When CdS (α (hexagonal), P63mc) is measured, the formation enthalpy is -162 kJ/mol (298 K). According to PET-MAD-S 1.6 (machine-learned potential), rock-salt cadmium sulfide has a heat of formation of -0.75 eV atom⁻¹.
According to DFT (PBEsol), GeSi₂C₃ (space group P3m1, no. 156) (remark: doubtful: it includes the strain energy of another functional's geometry) has a heat of formation of -0.04 eV atom⁻¹.
According to DFT (PBE), AgInSTe (space group I212121) (remark: doubtful: it includes the strain energy of another functional's geometry) has a heat of formation of -0.32 eV atom⁻¹.
According to r2SCAN meta-GGA, Si₃C₂Ge (space group Cm, no. 8) (remark: doubtful: it includes the strain energy of another functional's geometry) has a heat of formation of 0.50 eV atom⁻¹.
According to DFT (PBEsol), NaAg4Sn2 (space group R-3m) has a heat of formation of -0.03 eV atom⁻¹.
At the rev-vdW-DF2 level, a sheet of MoTaTe₄ shows a heat of formation of -0.15 eV atom⁻¹.
Experimentally, LiTaO3 (rhombohedral, R3c) has a formation enthalpy of -1416 kJ/mol, or -2.935 eV/atom (powder, 298 K, oxide melt solution calorimetry with thermochemical cycle). According to DFT (PBE), lithium tantalate (LiTaO₃) (space group P4/mbm, no. 127) (remark: doubtful: it includes the strain energy of another functional's geometry) has a heat of formation of -2.59 eV atom⁻¹.
Experiment gives NiSe (phase not stated) a formation enthalpy of -14.1 kcal/mol (298 K). According to rev-vdW-DF2, hexagonal nickel selenide (space group P6₃/mmc, no. 194) has a heat of formation of -0.27 eV atom⁻¹.
According to r2SCAN meta-GGA, Zn₃S₂Se (space group R3, no. 146) has a heat of formation of -0.93 eV atom⁻¹.
According to PW91, NaCuCl2 (space group P4/mmm) has a heat of formation of -1.02 eV atom⁻¹.
At the DFT (PBE) level, NbAlPb₂O₆ (space group P4/mmm, no. 123) shows a heat of formation of -2.15 eV atom⁻¹.
At the PET-OMat-S (machine-learned potential) level, Al₂NiAg (space group R3m, no. 160) shows a heat of formation of -0.08 eV atom⁻¹.